Simulation summary

According to PET-OMAD-S (machine-learned potential), ordered AlAs0.4Sb0.6 (R-3m, no. 166) has a volume of 21 A^3/atom.
At the DFT-HSE06 level, Ag4HfTe3S (Cm, no. 8) shows a volume of 29 A^3/atom.
According to DFT-PBEsol, NiPbF6 (R-3) has a volume of 14 A^3/atom. In experiments on NiPbF6 (R-3), the volume is 13.71 Å³/atom (diffraction).
According to DFT-r2SCAN, CuAuIn4 (P4/mmm, no. 123) has a volume of 22 A^3/atom.
At the vdW-DF2 level, HfSnS3Te (P3m1, no. 156) shows a volume of 28 A^3/atom.
According to PET-OMat-S (machine-learned potential), InGa2BAs4 (Cm, no. 8) has a volume of 22 A^3/atom.
At the DFT (LDA) level, BaSrGa2Al2 (P4mm, no. 99) shows a volume of 25 A^3/atom.
At the AM05 level, ordered Ba0.5Sr0.5 (Pm-3m, no. 221) shows a volume of 57 A^3/atom.
According to DFT-HSE06, RbBrF2 (R-3m) has a volume of 28 A^3/atom.
According to DFT-PBEsol, wurtzite BP (P63mc) (+2.25% biaxial strain in the (11-20) plane) has a volume of 12 A^3/atom. Experiment gives unstrained BP (F-43m) a volume of 11.77 Å³/atom (diffraction).
At the MS-PBEl level, cubic ZrO2 (Fm-3m, no. 225) shows a volume of 11 A^3/atom. Experimentally, ZrO2 (Fm-3m) has a volume of 11.34 Å³/atom (diffraction).
At the DFT-PBEsol level, WTaGeSi3 (Amm2, no. 38) shows a volume of 14 A^3/atom.
At the DFT-HSE06 level, KLu2TaO6 (C2/m, no. 12) shows a volume of 14 A^3/atom.
At the PET-OMAD-S (machine-learned potential) level, Ge2Si (I-4m2, no. 119) shows a volume of 22 A^3/atom.
At the DFT-r2SCAN level, ZnCd5O6 (R32, no. 155) shows a volume of 15 A^3/atom.
According to DFT-r2SCAN, elpasolite Cs2AgBiBr6 has a volume of 36 A^3/atom.
At the r2SCAN+rVV10 level, Co4SbAs3S4 (P1, no. 1) shows a volume of 15 A^3/atom.
According to PET-OMAD-S+D3(BJ) (machine-learned potential), NaLiHgSiSe4 (I-4) has a volume of 25 A^3/atom.
At the DFT-HSE06 level, AuRhS2 (R-3m, no. 166) shows a volume of 19 A^3/atom.
At the GFN1-xTB (tight binding) level, α-Ti ((10-10)-plane biaxial strain: +2.4%) shows a volume of 19 A^3/atom. As measured, unstrained Ti (P63/mmc) has a volume of 17.66 Å³/atom (diffraction).
At the DFT-r2SCAN level, Cd4Cu (I4/mmm, no. 139) shows a volume of 19 A^3/atom.
According to DFT-PBEsol, Ba2CaO3 (C2/c) has a volume of 20 A^3/atom.
According to DFT (LDA), K2ScTlI6 (R3) has a volume of 40 A^3/atom.
According to N12, In2Al5Sb4As3 (R3m, no. 160) (under 3 GPa) has a volume of 26 A^3/atom.
At the EAM (force field) level, CoAl (P2_13, no. 198) shows a volume of 14 A^3/atom.
According to DFT-HSE06, SrBeSbH (P3m1, no. 156) has a volume of 19 A^3/atom.
At the LAK level, Ti4CSb2P (P-3m1, no. 164) shows a volume of 17 A^3/atom.
At the vdW-DF-cx level, RaBaSe2 (R-3m, no. 166) shows a volume of 37 A^3/atom.
At the DFT (LDA) level, tetragonal scheelite BiVO4 (I41/a) (-1% uniaxial strain along [001]) shows a volume of 12 A^3/atom. As measured, unstrained BiVO4 (Pbcn) has a volume of 13.51 Å³/atom (diffraction).
According to DFT-HSE06, Hf2NbSi (P4/mmm, no. 123) has a volume of 19 A^3/atom.
At the DFT-HSE06 level, SrMgPdGe2 (I-4m2, no. 119) shows a volume of 21 A^3/atom.
According to PET-OMat-S (machine-learned potential), HfPt2 (I4/mmm) has a volume of 17 A^3/atom.